DFT results

We ran PET-OMat-S (machine-learned potential) on orthorhombic Sn₂Ge₂SSe₃ (Cmmm, orthorhombic) and found that its bulk modulus is 49 GPa.
When rhombohedral In₂Ga₃As₃Sb₂ (R3m, rhombohedral) (+0.75% uniaxial strain along [0001]) is calculated with DFT (PBEsol), the cell volume per atom is 27 Å3/atom.
When trigonal In₄Al₂P₃As₃ (P3m1, trigonal) is calculated with hybrid DFT (HSE06), the E_f is -0.4 eV per atom.
We ran DFT (PBEsol) on Co9ZnGa2 (P4/mmm) (-4.5% biaxial strain in the (001) plane) and found that its density of states within about 0.4 eV of the Fermi energy is 1.414 states/eV per atom, its spin polarization around the Fermi energy is -67.90 %, its max. atomic spin moment ms is 1.538 Bohr magnetons and its mean in-plane normal stress in the tension-positive convention is -9.291 GPa.
We ran DD-r2SCANH on tetragonal Al₂Te₃ (I4₁md, tetragonal) and found that its calculated electronic band gap is 2.8 eV. Experiment gives Al2Te3 (phase not stated) a band gap of 2.5 eV.
When tetragonal CsKCa₂P₂ (P4mm, tetragonal) is calculated with hybrid DFT (HSE06), the cell volume per atom is 33 Å3/atom.
We ran HSE12s on hexagonal LaFCl₂ (P6₃/mmc, hexagonal) (+1.6% biaxial strain in the (0001) plane, other dimensions held) and found that its calculated smallest valence-to-conduction band gap at the same k-point is 6.111 eV.
When cubic CaSiO3 perovskite (Pm-3m) (-1.5% uniaxial strain along [001]) is calculated with DFT (PBEsol), the average electron effective mass is 0.39 m_0.
When rhombohedral VIn₃O₆ (R3, rhombohedral) (spins alternating (10-10) planes) is calculated with DFT (PBEsol), the magnetic moment is 0.0 μ_B/atom.
We ran DFT (PBEsol) on CsNa2As (R3m) and found that its E_f is -0.3 eV per atom.
When Ni3AgSn2Sb (Cm) (+1.5% biaxial strain in the (100) plane) is calculated with hybrid DFT (HSE06), the cell volume per atom is 17 Å3/atom.
We ran rVV10 on monoclinic C₂H₆Zn (P2₁/c, monoclinic) (at 2 GPa) and found that its average electron effective mass is 0.77 m_0.
When cubic CrNbZn₄ (F-43m, cubic) is calculated with PET-OMat-S (machine-learned potential), the Voigt–Reuss–Hill shear modulus is 71.55 GPa, the VRH-averaged elastic modulus E is 173.6 GPa, the second-order elastic constant C11 is 200.6 GPa, the second-order elastic constant C12 is 50.86 GPa, the second-order elastic constant C44 is 69.41 GPa and the Voigt-Reuss-Hill Poisson ratio ν_VRH is 0.213.
We ran DFT (PBEsol) on trigonal TiNiAl₃ (P3m1, trigonal) and found that its optical reflectivity at a wavelength of 589 nm is 43.71 %, its index of refraction at 589 nm is 2.785, its imaginary refractive index (589 nm) is 2.338, its index of refraction at 193 nm is 1.135 and its imaginary refractive index (193 nm) is 2.498.
We ran PBEsol+D3(BJ) on tetragonal MgCdHg₂S₄ (P4mm, tetragonal) (remark: doubtful: it includes the strain energy of another functional's geometry) and found that its E_f is -0.6 eV per atom.
When tetragonal C₄H₁₂Cl₂CoN₂₀ (P4nc, tetragonal) (at 16 GPa) is calculated with DFT (PBEsol), the calculated electronic band gap is 0.4 eV.
When tetragonal LaCoGe₃ (I4mm, tetragonal) is calculated with DFT (r2SCAN), the unit-cell edge length a is 4.338 Å, the lattice constant c is 9.845 Å, the density is 7.452 g/cm3, the mean NN distance is 2.486 Å, the minimum first-shell distance around Co is 2.292 Å and the longest Co–X distance (X = first-shell neighbor) is 2.353 Å. Measurements on LaCoGe3 (I4mm) find a = 4.351, c = 9.872 Å (tetragonal BaNiSn3 type, 300 K, powder X-ray diffraction).
When orthorhombic MgSc₃C (Cmmm, orthorhombic) is calculated with DFT (r2SCAN), the E_f is -0.4 eV per atom.
When rhombohedral MgB₂GeO₆ (R-3, rhombohedral) is calculated with TPSS, the hole effective mass (harmonic mean over directions) is 1.413 m_0.
We ran DD-r2SCANH on monoclinic C₁₄H₄Se₁₂ (P2₁, monoclinic) (on the lattice of C14H4S12) and found that its calculated smallest valence-to-conduction band gap at the same k-point is 2.141 eV.
When UCu2Si2 (I4/mmm) is calculated with DFT (r2SCAN), the cell volume per atom is 16 Å3/atom. When it is measured, the volume is 15.75 Å³/atom (diffraction).
When rhombohedral TaV₃O₈ (R-3, rhombohedral) is calculated with DFT (r2SCAN), the S-wave velocity of the polycrystalline material is 3.791 km s⁻¹ and the Debye temperature (elastic) is 597.8 K.
When Ni3Cd (Pmm2) is calculated with DFT-LDA, the density of states within about 0.2 eV of the Fermi energy is 1.376 states/eV per atom, the avg. Fermi velocity vF is 1.847 10⁵ m/s, the spin polarization around the Fermi energy is -36.55 % and the max. atomic spin moment ms is 0.269 Bohr magnetons.
We ran PET-OMat-S (machine-learned potential) on tetragonal Ag₃BiSe₄ (I-42m, tetragonal) and found that its bulk modulus is 44 GPa.
We ran HSE06+D3(BJ) on triclinic C₁₄H₄Cl₆N₄ (P-1, triclinic) (remark: doubtful) and found that its hole effective mass (harmonic mean over directions) is 3.477 m_0.
When rhombohedral ScCsSe₂ (R-3m, rhombohedral) is calculated with DFT (r2SCAN), the E_f is -1.8 eV per atom.
When Cr2C (Fddd) (-3% biaxial strain in the (001) plane) is calculated with DFT (r2SCAN), the longest C–X distance (X = first-shell neighbor) is 2.158 Å and the perpendicular strain ε⊥ along the (001) normal is 2.252 %.
We ran vdW-DF-C09 on orthorhombic CsRbLi₂Br₄ (Imm2, orthorhombic) (+3.6% shear strain between [100] and [010]) and found that its strain energy is 0.542 meV atom⁻¹ and its τ is 0.153 GPa.
We ran PET-MAD-S 1.6 (machine-learned potential) on tetragonal K₅AgO₂Se (P4/mmm, tetragonal) (remark: without LO-TO splitting) and found that its ω_max(Γ) is 544 cm-1.
When Cr2Ni3Ir3 (Fmmm) is calculated with DFT (r2SCAN), the density is 14.19 g/cm3, the mean NN distance is 2.594 Å, the unit-cell edge length a is 7.237 Å, the lattice parameter b is 7.434 Å, the lattice constant c is 7.454 Å and the average Ni-site bond length (12 nearest neighbors) is 2.608 Å.
We ran hybrid DFT (HSE06) on AgPt3Cu2Al3 (Pmm2) and found that its density of states within about 0.2 eV of the Fermi energy is 0.295 states/eV per atom.
When monoclinic C₄H₄Cl₂HgN₂ (C2/c, monoclinic) is calculated with MACE-MPA-0+D3(BJ) (machine-learned potential), the E_f is -0.2 eV per atom.